According to r2SCAN+D4, GeTe (Pnma, orthorhombic) has a sliding energy barrier of 5.93 meV/Å².
At the r²SCAN level, Mg<sub>2</sub>Zr (I4/mmm, tetragonal) (remark: the magnetic order is undecided) shows a maximum magnetic moment on an individual atom of 0.56 Bohr magnetons, a saturation magnetization of 0.00 T, an unsigned degree of spin polarisation at E<sub>F</sub> of 0.0 % and an energetic preference for ferromagnetism over the lowest-lying alternative ordering of -2 meV per magnetic atom.
According to r²SCAN, NiS2 (P-3m1) has an atomic volume of 18 Å^3/atom. In the lab, NiS2 (Pa-3) shows a volume of 15.24 Å³/atom (135 K, diffraction).
According to G₀W₀@r2SCAN, BaHg<sub>2</sub>CdS<sub>4</sub> (I222, orthorhombic) has a computed E<sub>g</sub>^QP (G₀W₀) of 2.65 eV.
At the VASP (PBE-MBD) level, the structure with chemical formula CHFBr<sub>2</sub> shows a lattice energy (U) of 35.7 kJ/mol.
At the GGA-PBEsol level, ErZrOs<sub>2</sub> (P4/mmm, tetragonal) (remark: 4f moments left out) shows a magnetization M of 0.0 μ_B/atom.
According to r2SCAN+rVV10, BaCuBi (P6<sub>3</sub>/mmc, hexagonal) has a density of 7.50 g/cm3, a formation energy with respect to competing phases of 62 meV atom⁻¹, an atomization energy per atom of 3.64 eV per atom and a DOS at E<sub>F</sub> of 0.04 per eV per atom.
At the r²SCAN level, CsTaNbSe4 (Pmm2) shows an atomic volume of 28 Å^3/atom.